Computed values

With GGA-PBEsol, we obtain for a (100)-oriented film of MgS3Y2 (~8 Å thick ({110} of the parent cubic lattice)) a calculated band gap of 0.00 eV.
With HISS, we obtain for the (10-10) surface of MgYPd4Sn2 (space group R-3m) (6.7 Å film) a calculated band gap of 0.00 eV.
Calculations on the (10-10) surface of RuAl6Si2 (space group P-62m) (5.8 Å film) with HSE yield a calculated band gap of 0.00 eV.
Calculations on AgCu3Ni2Sn2(11-20) (space group R-3m) (film 8.6 angstroms in thickness) with HSE yield a calculated band gap of 0.00 eV.
With DFT-LDA, we obtain for ScPd2Cu (space group Fmmm) a calculated band gap of 0.00 eV.
In experiments on bulk Al2O3 (phase not stated), the band gap is 8.8 eV (direct). Calculations on aluminum(III) oxide(010) (space group C2/c) (film 11.5 angstroms in thickness) with HSE yield a calculated band gap of 5.30 eV.
In experiments on bulk RuP4 (r, CdP4 type, P21/c), the band gap is 0.38 eV (powder, 300 to 500 K, thermal gap, twice the resistivity activation energy, resistivity vs temperature). With DFT-LDA, we obtain for the (010) surface of alpha-RuP4 (space group P21/c) (9.3 Å film) a calculated band gap of 0.24 eV.
Calculations on CuNZr3 (space group Cmcm) with HSE yield a calculated band gap of 0.00 eV.
As measured, BiKSe2 (R-3m) has an optical gap of 1.09 eV (at room temperature, by diffuse reflectance, on a powder). Calculations on BiKSe2 (space group R3m) with GW (G0W0@r²SCAN) yield a calculated band gap of 1.69 eV.
With r²SCAN, we obtain for InRh5Sc4(101) (space group P4/mmm) (film 12.6 angstroms in thickness) a calculated band gap of 0.00 eV.
Calculations on AsRu6Ti5 (space group Immm) with BEEF-vdW yield a calculated band gap of 0.00 eV.
With HSEsol, we obtain for Fe2PtTa (space group I-4m2) a calculated band gap of 0.00 eV.
Calculations on Au3V(100) (space group P4/nmm) (film 9.3 angstroms in thickness) with GGA-PBEsol yield a calculated band gap of 0.00 eV.
Calculations on As2BRb3(110) (space group C2/c) (film 13.0 angstroms in thickness) with HISS yield a calculated band gap of 1.82 eV.
Calculations on CuGaGe3 (space group P3121) with HSE yield a calculated band gap of 0.00 eV.
With HISS, we obtain for N3Ti4(100) (space group I4/mmm) (film 6.3 angstroms in thickness) a calculated band gap of 0.00 eV.